First-principles data

formula & symmetry & system & experiment & functional & result \\
\hline
monoclinic PbSeSnTe$_{3}$Zn$_{2}$ & Pm, No. 6 & keeping the SnPbCd$_{2}$SeTe$_{3}$ lattice & - & DFT-PBEsol & calculated smallest direct gap 0.210 eV \\
monoclinic O$_{3}$Y$_{2}$ & C2/m, No. 12 & - & O3Y2 (cubic, Ia-3): band gap = 5.6 eV & AM05 & calculated smallest direct gap 4.196 eV \\
rhombohedral SeSr & R3m, No. 160 & keeping the SrS lattice & unstrained SeSr (phase not stated): smallest direct gap = 4.47 eV (2 K, at X) & PBE0 & calculated smallest direct gap 4.348 eV \\
NaAgAl2S4 & I-4 & -2% biaxial strain in the (001) plane & - & HISS & calculated smallest direct gap 4.533 eV; energy relative to the unstrained cell 2.761 meV/atom; mean in-plane stress, positive in tension -1.023 GPa \\
orthorhombic As$_{2}$BaCaSr & Cmc2$_{1}$, No. 36 & - & - & rev-vdW-DF2 & calculated smallest direct gap 1.164 eV \\
tetragonal ClO$_{3}$ScSr$_{2}$ & P4/nmm, No. 129 & under uniaxial strain of -1.5% in the [110] direction & - & DFT-HSE06 & calculated smallest direct gap 5.721 eV \\
tetragonal CdSe$_{6}$Zn$_{5}$ & P$\bar{4}$m2, No. 115 & - & CdSe6Zn5 (alloy, F-43m): band gap = 2.43 eV (295 K, free-exciton photoluminescence) & evGW0@r²SCAN & calculated smallest direct gap 2.441 eV \\
monoclinic FI$_{2}$KSn & P2$_{1}$/m, No. 11 & -3% isotropic strain within the (001) plane & - & DFT-r2SCAN & calculated smallest direct gap 3.110 eV \\